DFT results

Sr2Fe3O5 [Cmmm, no. 65] | PET-OMat-S (machine-learned potential) | lowest ω_opt(Γ) (< 0 if imaginary): -54.23 cm-1
LaAu2Ag2 [I4/mmm, no. 139] | DFT-PBEsol | lowest ω_opt(Γ) (< 0 if imaginary): 67.42 cm-1
AlB2PAs2 [Imm2], +1.2% uniaxial strain along [010] | DFT-PBEsol | lowest ω_opt(Γ) (< 0 if imaginary): 141.3 cm-1 | orientation-averaged phonon thermal conductivity at 300 K: 92.43 W/m·K | mean κ_lat of the monoisotopic crystal at T = 300 K: 93.27 W/m·K
AuSbSe2 [R-3m, no. 166] | PET-OMat-S (machine-learned potential) | lowest ω_opt(Γ) (< 0 if imaginary): 31.26 cm-1
Ti3In [I4/mmm, no. 139] | DFT (r2SCAN) | lowest ω_opt(Γ) (< 0 if imaginary): 134.7 cm-1
Ca2AuP [R3m, no. 160] | PET-OMAD-S (machine-learned potential) | lowest ω_opt(Γ) (< 0 if imaginary): 79.22 cm-1
wolframite-type MgMoO4, -1.2% biaxial strain in the (001) plane | DFT-PBEsol | lowest ω_opt(Γ) (< 0 if imaginary): 112.4 cm-1 | average ε∞: 4.932 | mean long-wavelength refractive index: 2.221; vs experimental value: unstrained MgMoO4 (C2/m): refractive index 1.83 (powder, at 589 nm, middle principal value, grain immersion in white light)
Al7P2N3Sb2 [R3m, no. 160] | PET-MAD-S 1.6 (machine-learned potential) | lowest ω_opt(Γ) (< 0 if imaginary): -43.86 cm-1
HfTiSn2C4 [P3m1, no. 156] | DFT (r2SCAN) | lowest ω_opt(Γ) (< 0 if imaginary): 65.28 cm-1 | average ε∞: 10.80 | mean long-wavelength refractive index: 3.287
YScIn2N4 [R-3m, no. 166] | DFT-PBEsol | lowest ω_opt(Γ) (< 0 if imaginary): 85.76 cm-1 | average ε∞: 9.017 | orientation-averaged phonon thermal conductivity at 300 K: 8.446 W/m·K | in-plane (⊥ c) lattice thermal conductivity at 300 K: 9.586 W/m·K | c-axis κ_lat at 300 K: 6.166 W/m·K | mean κ_lat of the monoisotopic crystal at T = 300 K: 8.453 W/m·K
LiCaCoH6 [F-43m, no. 216], -1% biaxial strain in the (110) plane | DFT (r2SCAN) | lowest ω_opt(Γ) (< 0 if imaginary): 168.1 cm-1 | average ε∞: 3.994 | mean long-wavelength refractive index: 1.998
Cd2HgMgTe4 [Pmm2] | DFT-PBEsol | lowest ω_opt(Γ) (< 0 if imaginary): 24.84 cm-1
VRu2Zn [Fm-3m, no. 225], at 10 GPa | HISS+SOC | lowest ω_opt(Γ) (< 0 if imaginary): 195.9 cm-1
KMgPCl6 [P312, no. 149] | DFT-PBEsol | lowest ω_opt(Γ) (< 0 if imaginary): 55.07 cm-1 | average ε∞: 3.266 | mean long-wavelength refractive index: 1.807 | Δn (ne − no): -0.185
TiCoGe [P-62m, no. 189], -2.4% uniaxial strain along [11-20] | DFT (r2SCAN) | lowest ω_opt(Γ) (< 0 if imaginary): 30.13 cm-1
NiSi2 [Pnnm, no. 58] | MACE-MPA-0 (machine-learned potential) | lowest ω_opt(Γ) (< 0 if imaginary): 56.13 cm-1